Computed values

crystal & space group & case & method & remark & result & experiment \\
\hline
La$_{3}$Pt$_{4}$ & #148 & r2SCAN structure & LAK & - & G/A (ballistic) across (0001) 0.310 ×10¹⁵ S/m²; G/A (ballistic) across (10$\bar{1}$0) 0.218 ×10¹⁵ S/m²; G/A (ballistic) across (11$\bar{2}$0) 0.216 ×10¹⁵ S/m²; G/A (ballistic) across (10$\bar{1}$1) 0.293 ×10¹⁵ S/m² & - \\
gas-phase reaction Si(OtBu)4 → Si(OH)(OtBu)3 + Me2C=CH2 & - & - & ωB97M-V//PBE0-D3(BJ) & not checked against measurements & ΔH^‡(298 K), single step 231.7 kJ mol⁻¹; single-step Gibbs free energy barrier at 298 K and 1 bar 224 kJ mol⁻¹; single-step Gibbs free energy barrier at 500 K and 1 bar 220 kJ mol⁻¹; single-step Gibbs free energy barrier at 700 K and 1 bar 215 kJ mol⁻¹ & - \\
gaseous Fe(C4H6) & - & name: (butadiene)iron & ωB97M-V//ωB97X-D3(BJ) & spin-contaminated & energy change of the cation on relaxation from the neutral geometry -0.51 eV & - \\
a-SiO$_{2}$ with a surface OH coverage of 4.1 per nm² & - & reaction O-[C2H6ClSi]* + MoCl5 → O-MoCl4* + [C2H6ClSi]Cl at a full inhibitor layer of dichlorodimethylsilane (bound by SiMe2Cl2 + H* → SiC2H6Cl* + HCl; 2.8 per nm²), less one molecule per cell,, 1.45 nm² cell & optB88-vdW//r²SCAN+rVV10 & not checked against measurements; one patch of a glass that a learned potential made; the slab has a lower form & energy change of reaction from isolated reactants to adsorbed products -0.02 eV; reaction energy to the fully separated products, referenced to the separated reactants 0.03 eV & - \\
lanthanum-doped In$_{2}$O$_{3}$ (Ia-3) with [La_In] = 1.9×10²¹ cm⁻³ (6.25% of that sublattice) & - & periodic array of neutral dopants, site beside 6 O, at the undoped r2SCAN lattice, site symmetry 2, no spin-orbit coupling & DFT-r2SCAN & the same calculation in HSE06 missed its lab check; another form is close in energy, and other methods may prefer it; other states lie between the host-like edges & calculated doping-induced band gap change between the host-like band edges 0.293 eV & - \\
electron-impact dissociative attachment of InClBr gas forming InCl and Br⁻ & - & - & CCSD(T)//ωB97X-D3(BJ) & not checked against measurements & E$_{th}$ (thermochemical, 0 K) -1.97 eV & - \\
gaseous Mo(CO)4(CNMe) & - & name: tetracarbonyl(methyl isocyanide)molybdenum & ωB97M-V//ωB97X-D3(BJ) & - & vertical IE 7.32 eV & - \\
amorphous InGaZnO4 (cooled at 3 K/ps) & - & O atom (neighbours Ga at 1.84 Å (which has 4 O), Ga at 1.86 Å (4 O), In at 2.18 Å (5 O)), defect-free, quenched sample 3, 1 eV broadening, energy scale calibrated to ZnO's measured peak & LAK with a full core hole on r²SCAN geometries & not checked against measurements; a learned potential made the glass & cross section at the 1st of 2 maxima in the O K-edge NEXAFS spectrum 1.07 Mb; O K-edge XANES peak height (absolute cross section, 2nd of 2 peaks) 0.32 Mb & - \\
a-In–Ga–Zn–O with cation ratio In:Ga:Zn = 2:1:1 & - & O atom (bonded to 2 In and 2 Zn at 1.94 to 2.20 Å), defect-free, quenched sample 6 & HSE06 on r²SCAN geometries & such values missed their lab check; a learned potential made the glass & oxygen-17 quadrupolar coupling C_Q -0.94 MHz & - \\
beta-Si$_{3}$N$_{4}$ & - & nitrogen monovacancy (V$_{\mathrm{N}}$), on the N site with 3 Si neighbours at a mean 1.73 Å, net spin 1 μB at charge +2 and 0 μB at charge +1 & DFT-r2SCAN & one charge is never the lowest (negative U); one charge would lose its carrier to a band; such values missed their lab check & ħΩ (charge +2, +2/+1 configuration coordinate) 32 meV; Franck–Condon shift d$_{FC}$ in charge state +1, from the geometry of charge state +2 1.52 eV; HR factor, q = +1, starting at the q = +2 geometry 34; ħΩ (charge +1, +2/+1 configuration coordinate) 41 meV; full width at half maximum of the emission band at 0 K for electron capture at charge +2 0.64 eV & - \\
Si-N bond scission by aqueous H$_{3}$PO$_{4}$ in Si(NHSiH$_{3}$)(NH$_{2}$)$_{2}$-NH$_{2}$ (a model cluster for Si3N4) & - & 3 further explicit waters, etchant at 1 mol/L, associative path & ωB97M-V/C-PCM//B3LYP-D4 & this method missed its lab check; the change with temperature is unreliable; ωB97M-V's Si-N barriers are far below those from measured etch rates & base-10 logarithm of the per-bond Eyring rate in s⁻¹ at 80 °C and an etchant concentration of 1 mol L⁻¹ 6.0; base-10 logarithm of the per-bond Eyring rate in s⁻¹ at 160 °C and an etchant concentration of 1 mol L⁻¹ 7.1 & - \\
zinc-blende GaAs & #216 & molybdenum atom occupying a gallium lattice site (Mo$_{\mathrm{Ga}}$), charge +1, 2 unpaired electrons, no free-carrier scattering, 1e20 defects/cm³ & r²SCAN + T-matrix and Boltzmann transport & this method missed its lab check on dopants that give free carriers; the defect's scattering is probably a little low; leaves out scattering by the defect's spin or reorientation & ⟨τ$_{ph}$-def⁻¹⟩ at 0.5 THz 0.019 ns⁻¹; ⟨τ$_{ph}$-def⁻¹⟩ at 1 THz 0.37 ns⁻¹; ⟨τ$_{ph}$-def⁻¹⟩ at 1.5 THz 2.7 ns⁻¹; ⟨τ$_{ph}$-def⁻¹⟩ at 2 THz 17 ns⁻¹; ⟨τ$_{ph}$-def⁻¹⟩ at 3 THz 28 ns⁻¹; ⟨τ$_{ph}$-def⁻¹⟩ at 4 THz 7.0 ns⁻¹ & - \\
AlN(10$\bar{1}$0) with 1 ML NH$_{2}$ atop surface Al and 1 ML H atop surface N (one per site) & - & band of the rock of CH3 bonded to C (mixed with the rock of CH2 bonded to C and N; the 3rd highest in wavenumber of 3 such; 2 modes per cell) at the reacting site after the step N-H* + Hf(NEtMe)4 → N-Hf(NEtMe)3* + HNEtMe, 0.9 nm² cell & r²SCAN+rVV10 & noisy force constants; the product may have lower forms & intensity-weighted average harmonic wavenumber 788 cm⁻¹; harmonic freq. (deuterated, H → D) 581 cm⁻¹ & - \\
amorphous-phase Ga$_{2}$O$_{3}$ & - & Ga atom (bonded to 4 O; 3.83 Å from the defect) at an O vacancy holding one H (charge -1; as H on metal; the missing O was bonded to 3 Ga; nearest metals Ga at 1.7 Å, Ga at 1.9 Å, Ga at 2.3 Å, Ga at 3.4 Å and Ga at 3.6 Å) & DFT-r2SCAN & not checked against measurements; a learned potential made the glass; metals trap two of the electrons, and in HSE06 such forms are almost never as stable as charge +1; without the cell's charged background, about 0.2 eV higher per unit of positive charge; with the core hole its sign may differ & Ga 1s BE shift (initial state only) vs. mean Ga BE of the defect-free film 0.16 eV; ΔE$_{B}$(Ga 1s, initial state) with respect to the same site in the defect-free cell 0.26 eV & - \\
pristine W(110) compared to a-SiO$_{2}$ with a surface OH density of 4.1 per nm² & - & initial uptake of dichlorobis(cyclopentadienyl)hafnium after the inhibitor acetylacetone (enol) (100 Pa; a layer with a one-molecule gap in each cell wherever it stays), precursor at 10 Pa & transition-state theory on rev-vdW-DF2//r²SCAN+rVV10 (no better than guessing on published processes) & this method missed its lab check on sticking probabilities; first steps on ideal surfaces, not a film's selectivity; one patch of a glass that a learned potential made; the reference surface relaxed to a lower form; the slab has a lower form; this approach missed its lab check on selectivity; uptake on SiO2 may be too low; uptake on W(110) may be too high & log10[uptake rate on W(110) / uptake rate on SiO$_{2}$] at 150 °C 3.9 & - \\
the gas-phase dissociative electron attachment e⁻ + HSCH2CH2SH → CH2CH2SH⁻ (as loosely held pieces) + SH & - & parent molecule: 1,2-ethanedithiol & B2GP-PLYP-D3(BJ)//ωB97X-D3(BJ) & not checked against measurements & E$_{th}$ (thermochemical, 0 K) 1.04 eV & - \\
TiO$_{2}$ (structure type: anatase) & - & stress-free, space group I41/amd & r²SCAN+rVV10 & not checked against measurements & avg. bond distance for Ti 1.945 angstrom; min. Ti bond length 1.929 angstrom; Ti-site ECoN 6; maximum displacement of titanium atoms from their ideal sites 0.00 angstrom; maximum displacement of oxygen atoms from their ideal sites 0.00 angstrom & - \\
Ni(111) with adsorbed CH$_{3}$CH$_{2}$OH & - & - & RPBE//rev-vdW-DF2 & the same calculation in rev-vdW-DF2 missed its lab check & adsorption energy (negative values indicate binding) 0.07 eV; formation energy taking CH$_{4}$(g), H$_{2}$O(g) and H$_{2}$(g) as reference states 2.00 eV & - \\
vacancy-compensated Ba-doped Pca2₁ ZrO$_{2}$, Ba on 6.25% of cation sites and vacancies on 3.12% of O sites & - & (111) film at -2% biaxial strain, one quasi-random Zr30Ba2O62 cell & r²SCAN+rVV10 & - & average Bader charge per Ba atom 1.53 e; average Bader charge per Zr atom 2.67 e; average Bader charge per O atom -1.34 e & - \\
Hf$_{2}$Si & #140 & r2SCAN structure & r²SCAN + SOC & - & ρλ along the a axis at constant λ 31.8 ×10⁻¹⁶ Ω m²; ρ₀λ product along c (constant mean free path approximation) 12.3 ×10⁻¹⁶ Ω m²; resistivity-mean free path product ρλ in the constant-λ approximation (from the orientationally averaged conductivity) 20.8 ×10⁻¹⁶ Ω m² & - \\
gas-phase reaction TaEtF4 → TaF4 + Et & - & - & a collision-limit estimate on ωB97M-V//PBE0-D3(BJ) & not checked against measurements & log10 of the upper-bound first-order rate constant (s⁻¹) in the high-pressure limit at 200 °C -10.5; log10 of the upper-bound first-order rate constant (s⁻¹) in the high-pressure limit at 300 °C -5.3; log10 of the upper-bound first-order rate constant (s⁻¹) in the high-pressure limit at 400 °C -1.6 & - \\
peroxide O-O bond arising from self-trapping of holes (net charge +2) in amorphous In-Ga-Zn-O with [In]:[Ga]:[Zn] = 4:2:3 & - & on atoms within a few Å of an O site at the top of the valence band, originally bonded to Ga at 1.83 Å, Zn at 1.89 Å, Zn at 1.92 Å, Fermi level at the conduction band minimum, against the perfect film & DFT-r2SCAN & a learned potential made the glass; not checked against measurements, and a related check on crystals missed; one site in one model; the holes would rather be in the valence band & ΔE$_{f}$ (charge +2) 2.43 eV & - \\
indium zinc oxide (amorphous, 1 In per 5 Zn) & - & Zn atom (with a share of the trapped electrons; neighbours O at 1.95, 1.97 and 1.99 Å; nearest metal Zn at 2.63 Å; 2.49 Å from the defect) at interstitial H (charge -1; as a hydroxyl; nearest metals Zn at 2.4 Å, Zn at 2.5 Å, Zn at 2.5 Å, Zn at 2.6 Å and Zn at 2.7 Å) & r²SCAN ΔSCF & not checked against measurements; a learned potential made the glass; metals trap two of the electrons, and in HSE06 such forms are almost never as stable as charge +1; includes a lasting rearrangement of the glass; without the cell's charged background, about 0.2 eV higher per unit of positive charge & zinc 2p core-level binding energy minus its mean value in the film without defects 0.28 eV & - \\
polar orthorhombic (Pca21) HfO2 with Sr on 6.25% of the cation sites and compensating vacancies on 3.12% of the O sites & - & (001) film at +2% biaxial strain, one quasi-random Hf30Sr2O62 cell & r²SCAN+rVV10 & - & volume per cation 34.58 Å³; average polar distortion amplitude per anion, measured from the fluorite positions 0.256 angstrom; (σ$_{xx}$ + σ$_{yy}$)/2 with z along the plane normal, tensile positive 7.7 GPa & - \\
ferroelectric LiTaO$_{3}$ & - & zinc interstitial (Zn$_{\mathrm{i}}$) & DFT-r2SCAN & a lower state may be missing & no. of unpaired electrons for defect charge +1 1 & - \\
vitreous Si$_{4}$O$_{5}$N$_{2}$ & - & one CO molecule, at one cell's bottleneck, in a ring of 6 Si, 1 N and 5 O atoms, centred 1.98 Å from the nearest atom of the undisturbed glass, closest contact C to O 2.39 Å & rev-vdW-DF2 on r²SCAN+rVV10 geometries & not checked against measurements; a learned potential made the glass; for the intact gas, which may also react with the glass; a lower site may be missing & activation energy for diffusion, from the most stable site to the top of the easiest path through the glass 1.85 eV & - \\
monoclinic Hf$_{0.5}$Zr$_{0.5}$O$_{2}$ (P21/c) alloyed with Ti at 12.5% of the metal sites & - & clamped to the polar phase's (001) plane at +2% biaxial strain, in its own lowest orientation, one quasi-random Hf14Zr14Ti4O64 cell & r²SCAN+rVV10 & - & effective coordination of O atoms 3.4; mean bond length of oxygen atoms 2.112 angstrom & - \\
short-circuited Pt(001)/PbTiO$_{3}$(001)/Pt(001) capacitor with a tetragonal P4mm film & - & 17 cation planes thick, ending in TiO2, fcc Pt strained to fit the film, abrupt single-domain model, with Hf in place of all the outermost cations at its top interface, polarized toward the top interface, planes counted from the interface that the polarization points away from & r²SCAN+rVV10 & not checked against measurements & out-of-plane component of the cation–anion relative polar displacement for cation layer 13 0.38 angstrom; out-of-plane component of the cation–anion relative polar displacement for cation layer 14 0.54 angstrom; out-of-plane component of the cation–anion relative polar displacement for cation layer 15 0.38 angstrom; out-of-plane component of the cation–anion relative polar displacement for cation layer 16 0.53 angstrom; out-of-plane component of the cation–anion relative polar displacement for cation layer 17 0.66 angstrom & - \\
Ir(111), with a quarter layer of O in fcc hollows (2×2) & - & C atom (in C5MoO5; bonded to O and Mo; C-O 1.14 Å, C-Mo 2.00 Å; one of 2 alike) of reacted Mo(CO)6 (split into C5MoO5 (on Ir and O) and CO (on Ir)), coverage 0.98 per nm² & r²SCAN on r²SCAN+rVV10 geometries & other products may be lower & ground-state Bader charge of C 0.95 e; q$_{Bader}$(C) with the core hole (hole charge included) 0.34 e; increase in the adsorbate's Bader electron population with the core hole (an overestimate of the charge transfer) 0.94; CLS_max − CLS_min for C 1s over like atoms (initial state) 0.16 eV & - \\
Ga & #63 & - & RPBE & the lattice has imaginary phonons at 295 K in one or more functionals & lattice parameter along the a axis 2.846 angstrom; lattice parameter b 8.2643 angstrom; c-axis length 3.3895 angstrom & a = 2.9, b = 8.13, c = 3.17 Å (257 K, diffraction, on the paper's own axes) \\
gas-phase dissociative electron attachment e⁻ + MoCpMe → MoCp⁻ + CH3 & - & - & B2GP-PLYP-D3(BJ)//ωB97X-D3(BJ) & not checked against measurements & E$_{th}$ (thermochemical, 0 K) 2.21 eV & - \\
gas-phase ligand-exchange reaction MoO$_{2}$Cl$_{2}$ + Si$_{2}$H$_{6}$ → MoH(O)$_{2}$Cl + SiH$_{3}$SiH$_{2}$Cl & - & - & transition-state theory with Eckart tunneling on ωB97M-V//ωB97X-D3(BJ) & not checked against measurements & log10(k$_{∞}$/cm³ molecule⁻¹ s⁻¹) at 100 °C -29.7; log10(k$_{∞}$/cm³ molecule⁻¹ s⁻¹) at 200 °C -26.5; log10(k$_{∞}$/cm³ molecule⁻¹ s⁻¹) at 300 °C -24.3; log10(k$_{∞}$/cm³ molecule⁻¹ s⁻¹) at 400 °C -22.8 & - \\